Calculated properties

K2 Li2 P2 Sr1 (R-3m) (-3% isotropic strain within the (0001) plane) was studied in PBEsol, where its computed band gap equals 0.0 eV.
Mg1 Pb4 S4 Se4 Sn2 Zn1 (Pm) (P = 8 GPa) was studied in r²SCAN, where its computed band gap equals 0.0 eV.
Within r²SCAN, W4IrPt3 (Fmm2) (-1.6% uniaxial strain along [010]) is found to have a computed band gap of 0.0 eV.
Within PBE0, CdSn3O4 (I4mm) (at 8 GPa) is found to have a computed band gap of 1.4 eV.
Ga2 Li2 Se3 Te1 (C2) was studied in PBEsol, where its computed band gap equals 2.0 eV.
Within rVV10, C28H10F8Se4 (P21/c) is found to have a computed band gap of 1.4 eV.
BN (P-6m2) was studied in rev-vdW-DF2, where its computed band gap equals 4.3 eV. In the lab, it shows an optical gap of 6.04 eV (deep-UV cryogenic micro-photoluminescence of the exciton).
double perovskite strontium aluminum tantalate (+1% [110] uniaxial strain) was studied in TPSSh, where its computed band gap equals 4.5 eV.